Computed values

iron trigallide (#136), +3% biaxial strain in the (001) plane by GGA-PBE → hole eff. mass (directional harmonic avg.) 0.620 m₀, total energy per atom referenced to zero strain 14.40 meV per atom, average in-plane stress (tensile positive) 4.761 GPa
Pb<sub>2</sub>Zn<sub>2</sub>SeTe<sub>3</sub> (#160) by GGA-PBEsol → calculated E<sub>g</sub>^dir 1.169 eV
L12 Au<sub>3</sub>Cu by r²SCAN (remark: without LO-TO splitting) → maximum zone-center phonon frequency (no LO-TO splitting) 157 cm-1
ordered In<sub>0.5</sub>Ga<sub>0.5</sub>P (#156) by GGA-PBE → volume 23.6 Å³ per atom
LaCrGe3 (P63/mmc) by r²SCAN → density of states N(E) averaged over approximately E<sub>F</sub> ± 0.2 eV 0.409 states/eV per atom, DOS spin polarization near E<sub>F</sub> -8.09 %, largest atomic spin magnetic moment 1.931 μB; vs experiment: ordered moment = 1.25 μB (hexagonal BaNiO3-type, for Cr)
Cs<sub>2</sub>PbSe<sub>3</sub> (#12) by HSE06@PBE → calculated E<sub>g</sub>^dir 1.701 eV
Mg3HgSTe3 (Pmm2) by GGA-PBE → calculated bandgap energy 1.16 eV
molysite (ferric chloride) by rVV10 → magnetic moment per atom 0.00 μB per atom
PbCNi<sub>3</sub> (#221), on the lattice of MgCNi3 by MACE-MPA-0 (machine-learned potential) → v<sub>L</sub> (polycrystal) 5.721 km/s, speed of sound (shear waves, polycrystal) 2.713 km/s, θ<sub>D</sub>^el 407.7 K
antiperovskite Co<sub>3</sub>GaN by GGA-PBEsol → magnetic moment per atom 0.48 μB per atom
HfTi<sub>4</sub>C<sub>2</sub>N<sub>3</sub> (#44) by GGA-PBE → volume 10.3 Å³ per atom
trirutile lithium hexafluorotitanate by GGA-PBE → volume 11.1 Å³ per atom; vs experiment: volume = 10.64 Å³/atom (diffraction)